DFT results

r2SCAN meta-GGA run on zircon-type YAsO4 (I41/amd) finished: atomic volume = 13.2 Å³ per atom [expt.: volume 12.40 Å³/atom (diffraction)]
DFT (PBEsol) run on HfZr3S8 (I-42m), at 1 GPa finished: atomic volume = 19.9 Å³ per atom
LAK run on AgBiO2 (R-3m) finished: atomic volume = 19.1 Å³ per atom
r2SCAN meta-GGA run on SnSi5C6 (Cm) finished: atomic volume = 11.2 Å³ per atom
DFT (PBEsol) run on ordered W0.5Mo0.5O3 (I4/mmm), at 2.5 GPa finished: atomic volume = 13.6 Å³ per atom
PET-MAD-S 1.6 (machine-learned potential) run on ordered Nb0.5Ta0.5Si (Cmmm) finished: atomic volume = 15.8 Å³ per atom
DFT (PBE) run on MoSi2-type AlAu2 finished: atomic volume = 16.8 Å³ per atom
DFT-LDA run on scheelite-type thallium pertechnetate finished: atomic volume = 15.7 Å³ per atom
DFT (PBEsol) run on PtPd2NiSi4 (Pm), under biaxial strain of +1.5% in the (001) plane finished: atomic volume = 14.2 Å³ per atom
MACE-MPA-0 (machine-learned potential) run on ordered In0.5Al0.5GaO3 (R3) finished: atomic volume = 10.4 Å³ per atom
MACE-MPA-0 (machine-learned potential) run on Mn2Cu3 (C2/m) finished: atomic volume = 12.8 Å³ per atom
revPBE+D3 run on MgZnO2 (P3m1) finished: atomic volume = 12.3 Å³ per atom
PET-OMat-S (machine-learned potential) run on Fe6PdNi (P4/mmm), -3% biaxial strain in the (001) plane finished: atomic volume = 12.2 Å³ per atom
DFT (PBEsol) run on TaSbO5 (Pm) finished: atomic volume = 13.8 Å³ per atom
MACE-MPA-0 (machine-learned potential) run on ordered Ga0.5Al0.5P0.5Sb0.5 (R3m), under biaxial strain of +2% in the (0001) plane finished: atomic volume = 25.5 Å³ per atom
MACE-MPA-0 (machine-learned potential) run on TaTi3Si4 (Pmmm) finished: atomic volume = 14.8 Å³ per atom
DFT (PBEsol) run on HfAgGe (P-62m), at 2 GPa finished: atomic volume = 17.2 Å³ per atom
DFT (PBEsol) run on ordered CeCd0.5Hg0.5O3 (R32), under biaxial strain of +3.6% in the (11-20) plane finished: atomic volume = 15.5 Å³ per atom
MACE-MPA-0 (machine-learned potential) run on Co2Pd (P-3m1), under biaxial strain of +0.75% in the (0001) plane finished: atomic volume = 12.8 Å³ per atom
PET-OMAD-S (machine-learned potential) run on Cu2ZrP2 (P-3m1), -1.2% axial strain in the [0001] direction finished: atomic volume = 14.9 Å³ per atom
optB88-vdW run on ordered Ga0.5In0.5As0.25Sb0.75 (Pm), under biaxial strain of -3% in the (100) plane finished: atomic volume = 30.0 Å³ per atom
DFT (PBEsol) run on Rh2O3(II)-type indium(III) oxide finished: atomic volume = 12.4 Å³ per atom [expt.: In2O3 (R-3c): volume 12.61 Å³/atom (diffraction)]
LAK run on KSrZrNbO6 (F-43m) finished: atomic volume = 13.8 Å³ per atom
PW91 run on CuPt-ordered Ga0.5Al0.5As (R3m) finished: atomic volume = 23.7 Å³ per atom
DFT (PBEsol) run on PbMgSSe (P4/mmm) finished: atomic volume = 23.8 Å³ per atom
rev-vdW-DF2 run on Pt3PdGeSi3 (Pm) finished: atomic volume = 15.7 Å³ per atom
PET-OMAD-S (machine-learned potential) run on SnSi2Ge3 (Cm) finished: atomic volume = 23.4 Å³ per atom
DFT-LDA run on C3Ge2Si (P3m1) finished: atomic volume = 11.0 Å³ per atom
rigid-ion Morse (force field) run on Sn2GeSiO8 (Pmmm) finished: atomic volume = 10.4 Å³ per atom
MACE-MPA-0 (machine-learned potential) run on MnAl3O6 (R3) finished: atomic volume = 9.2 Å³ per atom
DFT (PBE) run on RhCo2Ni (Pmm2), +2.4% uniaxial strain along [010] finished: atomic volume = 12.0 Å³ per atom
DFT (PBE) run on cubic STO finished: atomic volume = 12.2 Å³ per atom [expt.: volume 11.85 Å³/atom (diffraction)]